Simulation summary

Hf2Sc20Ba4Cs2Ge6N17 in I4/mmm by DFT (r2SCAN) (remark: the magnetic order is undecided) => total magnetic moment per atom 0.02 Bohr magnetons per atom
vanadium dioxide (VO2) in P42nm by DFT (r2SCAN) => surface energy weighted by Wulff facet area fractions 0.52 J m⁻², largest {hkl} Wulff area fraction 80 %, flatness of the Wulff construction 1, elongation of the equilibrium morphology 2.86, equilibrium crystal shape (ECS) sphericity Ψ 0.76, nanoparticle formation energy (size 5 nm) -2.579 eV per atom
Cu2CaBa2Si2 in R-3m by r2SCAN+rVV10 (remark: the magnetic order is undecided) => total magnetic moment per atom 0.12 Bohr magnetons per atom
Cu4Si5O12 in P-421c by DFT (r2SCAN) => shear modulus 14 GPa, Young's modulus 38 GPa
Heusler GaTiNi2(211) in Fm-3m, NSP calculation by DFT (r2SCAN) => surface energy 2.15 J m⁻²
Cs3VMo2(SO4)6 in C2/m by r2SCAN+U => total magnetic moment per atom 0.00 Bohr magnetons per atom
V6Sc4C9 in Cm, compare: mixture by LDA against the same mixture relaxed again => formation energy with respect to competing phases (LDA) 83 meV per atom
CuRb2Cl3 in Pnma by DFT (r2SCAN) => total magnetic moment per atom 0.00 Bohr magnetons per atom
Li2Sc3Zr5N9 in P2/m by DFT (r2SCAN) => E_f -1.84 eV per atom
silver sulfide (Ag2S) in Fd-3m by DFT (r2SCAN) => average volume per atom 20.2 Å^3/atom [measured: Ag2S (P21/c): volume 17.97 Å³/atom (diffraction)]
Ti10Pb4Sr11O35 in I4 by DFT (r2SCAN) => total magnetic moment per atom 0.00 Bohr magnetons per atom
Cd6Te5S in P31m by DD-r2SCANH with spin-orbit coupling => calculated bandgap energy 1.57 eV
AgSr3AsO6 in R-3c by hybrid DFT (HSE06) => E_f -2.08 eV per atom
VTi2ScO6(01-12) in R3 by DFT (r2SCAN) (remark: may be polar) => surface energy 1.38 J m⁻²
NiCaSi2 in Cmcm by r2SCAN+rVV10 => average volume per atom 16.5 Å^3/atom
CuNb8Si2S16F6 in R3m by vdW-DF3-opt2 => crystal density 3.96 g cm⁻³, energy above the convex hull of competing phases 34 meV per atom, electronic density of states at the Fermi level N(EF) 0.38 per eV per atom
NbCuO3 in C2/m by DFT (r2SCAN) => average volume per atom 13.8 Å^3/atom [measured: volume 13.54 Å³/atom (diffraction)]
Sc4CsO2N3 in R-3m by r2SCAN+rVV10 => crystal density 4.92 g cm⁻³, energy above the convex hull of competing phases 48 meV per atom, E_coh per atom 6.26 eV per atom
Sn2Ta2Ti7C6As2 in P2/m by DFT (r2SCAN) => crystal density 7.53 g cm⁻³, energy above the convex hull of competing phases 7 meV per atom, E_coh per atom 6.49 eV per atom, electronic density of states at the Fermi level N(EF) 0.27 per eV per atom
Cu6CaO8 in C2/m by r2SCAN+U+rVV10 => total magnetic moment per atom 0.00 Bohr magnetons per atom
Gd2GaHf3N3 in C2/m, (100) surface by DFT (r2SCAN) => surface energy 2.04 J m⁻²
Hf2SrO5 in Amm2 by DFT (r2SCAN) => shear modulus 76 GPa, Young's modulus 199 GPa
MnHfO8As in P21/m by r2SCAN+rVV10 => total magnetic moment per atom 0.00 Bohr magnetons per atom
Li2SiS3 in Cmc21 by r2SCAN+rVV10 => bulk modulus K 41 GPa
Al2Zr6Mg2Na2N3 in P-3m1 by DFT (r2SCAN) => total magnetic moment per atom 0.00 Bohr magnetons per atom
ordered In0.875Al0.125As in C2 by r2SCAN+rVV10 => E_f -0.39 eV per atom
Ga9As8N(001) in P1 by DFT (r2SCAN) => surface energy 0.85 J m⁻²
HfAgF7 in P21 by hybrid DFT (HSE06) => average volume per atom 14.0 Å^3/atom
SnNi2O4(210) in Fd-3m by HSE06, as a correction to r2SCAN+U+rVV10 (remark: about 1.5 eV more on a face of like energy) => E_vac − E_VBM (HSE06) 6.57 eV, EA (HSE06, most stable surface) 4.26 eV
Zn2MgCl6 in Pmmn, ion: Mg, by: vacancy, directions: 1 by a search for hops corrected in HSE06 (with a learned potential, which alone relaxed some or all structures) => V_Mg hopping barrier E_mig for the easiest percolating pathway at the HSE06 level 0.21 eV
V2O7Se(001) in P212121 by DFT (r2SCAN) => ionization potential (IP) 8.00 eV
Al2Be2La4O11 in C2 by DFT (r2SCAN) => bulk modulus K 178 GPa